With PBE+D3, we obtain for InGaS2 in P-6m2 a formation energy of -0.66 eV/atom.
As measured, unstrained ThGeO4 (scheelite (α), I41/a) has a density of 8.05 g/cm³ (X-ray density). As measured, unstrained ThGeO4 (scheelite, I41/a) has a = 5.14, c = 11.54 Å. With r²SCAN, we obtain for scheelite ThGeO4 (+1.5% isotropic strain within the (001) plane) a lattice constant a of 5.229 Å, a lattice constant c of 11.37 Å, a density of 7.874 g/cm³, a mean distance to the nearest neighbour of 1.885 Å, a shortest distance from Ge to its first shell of neighbours of 1.778 Å and a longest distance from Ge to its first shell of neighbours of 1.778 Å.
With GGA-PBE, we obtain for CsCl-type HgCa in Pm-3m a density of states within about 0.2 eV of the Fermi level of 0.596 states/eV per atom, a mean Fermi velocity of 7.556 10⁵ m/s, a shear modulus (Hill average) of 20.05 GPa, a Young's modulus (Hill average) of 50.77 GPa, an elastic constant C11 of 54.45 GPa and an elastic constant C12 of 27.09 GPa.
Calculations on TaGeSi in Fdd2 with optB88-vdW yield a volume of 16.0 Å³/atom.
Calculations on HfGeO4 in Cmmm with r²SCAN yield a calculated smallest direct gap of 2.029 eV.
In the lab, MnCr2O4 (Fd-3m) shows a band gap of 2.5 eV (single crystal, 10 K, optical conductivity onset from reflectivity). With HSEsol, we obtain for MnCr2O4 in I41md a calculated smallest direct gap of 3.805 eV and a largest spin moment on one atom of 4.457 μB.
Calculations on the titanium cobalt germanide TiCoGe in P-62m with RPBE yield a net magnetic moment of 0.07 μB/atom.
Calculations on ordered W0.6Mo0.4Si2 in Fmmm (uniaxially strained by +3% along [100]) with GGA-PBEsol yield a density of states within about 0.4 eV of the Fermi level of 0.123 states/eV per atom, an energy relative to the unstrained cell of 15.94 meV/atom and a uniaxial stress, positive in tension of 12.56 GPa.
Calculations on FeI2 in P-3m1 (+2% uniaxial strain along [11-20], other dimensions held) with rev-vdW-DF2 yield a net magnetic moment of 0.00 μB/atom.
With SevenNet-l3i5 (machine-learned potential), we obtain for the gallium aluminum nitride GaAl5N6 in P31m (-2% isotropic strain within the (11-20) plane) a volume of 10.5 Å³/atom.
With SevenNet-l3i5 (machine-learned potential), we obtain for the strontium ruthenium tin oxide Sr2RuSnO6 in C2/m (uniaxially strained by +1% along [001]) a volume of 13.3 Å³/atom.
Measurements on LiCl (Fm-3m) find a band gap of 9.5 eV (rock-salt, approximate). Calculations on rocksalt LiCl with LDA (VWN) yield a calculated smallest direct gap of 6.230 eV.